When Pd5Pt3Se8 (P1) is calculated with r2SCAN meta-GGA (remark: doubtful: it includes the strain energy of another functional's geometry), the formation energy referenced to the P42/m phases of PdSe and PtSe is -2.123 meV atom⁻¹.
We ran PBE+D3(BJ) on Te substituting for I (site 3 of 6) in CuI (P3m1) (5.56% Te) and found that its a-axis lattice constant is 4.060 Å, its cell parameter along the c axis is 21.09 Å, its average bond length at the dopant site (4 nearest neighbors) is 2.570 Å and its atomic volume change ΔΩ/Ω_0 is -0.311 %.
When a (111) slab of intermetallic PtSn2 (approximately 11 Å thick, with Ru on the outermost Sn sites) is calculated with DFT (PBEsol), the N(E) within ~0.2 eV of E_F is 0.914 states/eV per atom, the spin polarization P close to the Fermi level is -32.27 % and the largest on-site spin moment is 0.719 μ_B.
When a (010)-oriented surface of calcium hafnium silicide CaHfSi2 (Amm2) (8.0 Å thick) is calculated with DFT-LDA, the DOS at the Fermi level is 0.681 states/eV per atom.
In the lab, Ni (Fm-3m) shows a mean surface energy of 1.94 J/m² (at melting point, in vacuum, zero creep). When hcp Ni (0001) (16.3 Å thick) is calculated with DFT (PBEsol) (remark: doubtful: it includes the strain energy of another functional's geometry), the surface energy per unit area is 2.22 J/m².
When Nb(Ta) (next to 3 C) in Ta4CN (P-3m1) (sublattice concentration 1/16) is calculated with r2SCAN meta-GGA, the N(E) within ~0.4 eV of E_F is 0.348 states/eV per atom.
When neutral C(i) in D023 ZrAl3 (I4/mmm) (40-atom supercell) is calculated with DFT (PBEsol), the N(E) within ~0.4 eV of E_F is 0.283 states/eV per atom.
When neutral V(Mg) in intermetallic MgPt2In3 (R3m) (24-atom supercell) is calculated with DFT (PBE), the average outward movement of the atoms coordinating the defect site is 0.079 Å and the largest displacement of a host atom is 0.094 Å.
When a two-dimensional crystal of PbBrI (R3m) (layer count 2) is calculated with HSE06@PBE (remark: doubtful), the electron affinity is 3.61 eV.
When the manganese vanadium oxide MnVO4 (Cmcm) is calculated with DFT-LDA, the magnetization M is 0.34 Bohr magnetons per atom.
We ran PBE+D3 on P substituting for S (site 1 of 2) in SnSSe (P3m1) (1 in 8) (remark: doubtful) and found that its net spin magnetic moment per cell is 0.371 μ_B and its largest on-site spin moment is 0.154 μ_B.
When the (10-10) surface of WN (P63mc) (7.6 Å film) is calculated with PET-MAD-S 1.6 (machine-learned potential), the surface energy per unit area is 1.31 J/m².
When intermetallic Fe3Ni2 (0001) (R-3m) (8.2 Å thick) is calculated with DFT-LDA (remark: doubtful: it includes the strain energy of another functional's geometry), the surface energy per unit area is 3.13 J/m².
When the calcium platinum oxide Ca2Pt3O8 (R-3m) is calculated with DFT (PBE), the elastic constant C44 is 29.13 GPa, the Poisson's ratio (Voigt–Reuss–Hill average) is 0.337, the aggregate compressional wave velocity V_P is 4.894 km/s, the aggregate shear-wave velocity V_S is 2.429 km/s and the θ_D^el is 338.9 K.
When a two-dimensional crystal of GeBi2Te4 (R-3m) (thickness 1 layer) is calculated with DFT-LDA, the IP is 5.32 eV.
When Mg(Zn) in intermetallic PdZnAl4 (I222) (doped at 1 in 4, biaxially strained by -1.2% in the (100) plane) is calculated with DFT (PBE), the substitution energy is 0.77 eV.
When Na6SiTe (11-20) (P-6m2) (13.3 Å thick) is calculated with DFT (PBE), the WF is 2.80 eV.
When γ-MoC (11-20) (P-6m2) (5.8 Å thick) is calculated with PET-OMAD-S (machine-learned potential), the surface energy per unit area is 3.56 J/m².
We ran DFT (PBE) on As(P) in HfTiSbP (P6_3mc) (sublattice concentration 1/8) and found that its substitution energy is 0.76 eV.
We ran DFT (PBEsol) on In2GaP3 (P3m1) and found that its mean atomic volume is 23.6 Å^3/atom.
When Ba2SrSnHf4O12 (I4/mmm) is calculated with r2SCAN meta-GGA (remark: doubtful: the cell and its end members may not have kept one structure), the formation energy referenced to the P4/mmm phases of BaSrHf2O6 and BaSnHf2O6 is -0.742 meV atom⁻¹.
When scheelite-type CaWO4 (001) (5.8 Å thick) is calculated with DFT (PBE), the electron affinity is 3.26 eV.
When a (001) slab of TiGeSi (~9 Å thick, indexed on the ordered crystal's axes, outermost Ge replaced by Pd) is calculated with BLYP, the N(E) within ~0.2 eV of E_F is 0.663 states/eV per atom.
We ran r²SCAN+D3(BJ) on a two-dimensional crystal of Hf2TiS3Se3 (Cm) (thickness 1 layer) and found that its electron affinity is 5.42 eV.
We ran DFT (PBEsol) on the copper selenide Cu3Se2 (Cm) and found that its a-axis lattice constant is 8.823 Å, its cell parameter along the b axis is 8.821 Å and its cell parameter along the c axis is 4.335 Å.
We ran LAK on InAl2N2P (P3m1) and found that its N(E) within ~0.4 eV of E_F is 0.047 states/eV per atom.
We ran DFT (PBE) on intermetallic Al2Cu (001) (C2/m) (13.5 Å thick) and found that its WF is 4.08 eV.
When bulk YZnAsO (P4/nmm) is measured, the band gap is 1.9 eV (optical). We ran DFT (PBEsol) on YZnAsO (100) (P4/nmm) (7.9 Å thick) and found that its computed direct gap E_g,dir is 0.951 eV.
When Ag(Na) in Na2CaOF2 (P4/mmm) (sublattice concentration 1/8) is calculated with WC, the computed widest band gap in the vicinity of the Fermi level is 2.330 eV and the computed E_gap (HOMO-LUMO) is 2.330 eV.
We ran HSE06 hybrid DFT on Cd(Ga) in scandium gallium aluminum nitride ScGaAl2N4 (Pm) (sublattice concentration 1/4) and found that its computed widest band gap in the vicinity of the Fermi level is 3.414 eV, its computed E_gap (HOMO-LUMO) is 0.188 eV, its net spin magnetic moment per cell is 1 μ_B and its largest on-site spin moment is 0.218 μ_B.
We ran DFT (PBE) on a (100)-oriented surface of zinc cadmium sulfide Zn2CdS3 (Cmc2_1) (17.8 Å thick) and found that its IP is 6.18 eV.
We ran r2SCAN meta-GGA on In2GaSb2As (010) (Cm) (9.0 Å thick) and found that its IP is 4.94 eV.